Computed values

Compound	Space group	Case	Method	Remark	Result	measured
Rb2PtCl4	P4/mmm	on the lattice of Cs2PtCl4	DFT (PBEsol)	-	mean nearest-neighbour (NN) spacing 2.640 Å; average Rb-site bond length (8 nearest neighbors) 3.492 Å	-
Sc4COCl4	-	two-dimensional (2D) nanosheet, biaxially strained in plane by +3%	DFT (r2SCAN)	-	work function 4.21 eV	-
TaSe2	-	two-dimensional (2D) nanosheet, uniaxial strain of +1% in the sheet plane, transverse to the shortest primitive vector	DFT (PBEsol)	-	lowest optical phonon frequency at Γ (imaginary shown as negative) 134.1 cm^-1	-
Sc2LuAlO6	R3	-	SevenNet-l3i5 (machine-learned potential)	-	incompressibility 168 GPa	-
Zr2Nb3N5	R-3m	-	DFT-LDA	doubtful: it includes the strain energy of another functional's geometry	ΔH_f -1.92 eV atom⁻¹	-
PbSi3C4	P-43m	-	DFT (PBEsol)	-	incompressibility 188 GPa	-
HfZrN2I2	-	two-dimensional (2D) nanosheet	DFT-LDA	doubtful	ionisation energy 5.09 eV	-
InGaAl2O6	R3	-	DFT (PBE)	doubtful	harmonic average of the effective mass of holes over crystal directions 2.034 mₑ	-
vacancy-ordered double perovskite Cs2SnCl6	Fm-3m	-2% biaxial strain parallel to (110)	DFT (PBE)	-	calculated density 3.261 g/cm3; mean nearest-neighbour (NN) spacing 2.756 Å; d_min(Cs–first shell) 3.733 Å; first-shell Cs bond distance (max.) 3.870 Å; out-of-plane strain ε_⊥ for the (110) orientation 1.674 %	-
B2 MnZn	Pm-3m	-	DFT (PBE)	-	cell length a 3.025 Å; calculated density 7.215 g/cm3; mean nearest-neighbour (NN) spacing 2.620 Å	a = 3.07 Å (diffraction)
BaB6	Pm-3m	-1.2% biaxial strain in the (110) plane	PBE+D3(BJ)	-	V/N 10.8 Å3/atom	unstrained BaB6 (Pm-3m): volume = 11.11 Å³/atom (diffraction)
Si2CGe	R3m	+3% uniaxial strain along [0001]	DFT (PBEsol)	-	computed band-gap energy 0.00 eV	-
LaYSc2O6	P-3m1	-	DFT (PBE)	-	cell length a 3.677 Å; c-axis length 12.40 Å; calculated density 4.732 g/cm3; mean nearest-neighbour (NN) spacing 2.129 Å	-
bcc Ti	-	-	vdW-DF-cx	-	DOS near E_F (about ±0.2 eV) 2.160 states/eV per atom; mean Fermi speed 3.104 10⁵ m/s	-
β-quartz SiO2	-	-	WC	doubtful: it includes the strain energy of another functional's geometry	structural energy difference relative to the Cc form 10.41 meV atom⁻¹	-
YAl3N4	Cmmm	-1.5% biaxial strain parallel to (001)	PBE0@PBE	-	computed band-gap energy 3.56 eV	-
Pb2CuWO6	I4/m	-	DFT (PBEsol)	-	DOS near E_F (about ±0.2 eV) 0.118 states/eV per atom; near-E_F spin polarization 43.79 %; max. atomic spin moment m_s 0.471 μ_B	-
CdZnSSe	P3m1	-	MACE-MPA-0 (machine-learned potential)	-	incompressibility 48 GPa	-
cubic perovskite CdZrO3	-	same cell size and shape as CaZrO3	DFT (r2SCAN)	-	mean nearest-neighbour (NN) spacing 2.226 Å; average Cd-site bond length (12 nearest neighbors) 2.908 Å	-
Ba2MnCoO6	P4/mmm	-	MACE-MPA-0 (machine-learned potential)	-	shear modulus (VRH average) 58.41 GPa; Young's modulus (Voigt–Reuss–Hill average) 141.6 GPa; C11 159.3 GPa; C12 41.65 GPa; C13 58.72 GPa; C33 107.4 GPa	-
Co6Ir	P-3m1	-	DFT (PBE)	-	DOS near E_F (about ±0.4 eV) 1.052 states/eV per atom; near-E_F spin polarization -29.32 %; max. atomic spin moment m_s 1.690 μ_B	-
BeCd2O3	Imm2	-	DFT (PBE)	-	harmonic average of the effective mass of holes over crystal directions 0.343 mₑ	-
Sn3Si3C4Ge2	P3m1	under an applied pressure of 20 GPa	DFT-LDA	-	DOS near E_F (about ±0.4 eV) 0.147 states/eV per atom	-
GeSiO4	P21/c	uniaxially strained by +1% along [001]	HSE06@PBE	-	computed minimum direct band gap 4.511 eV	-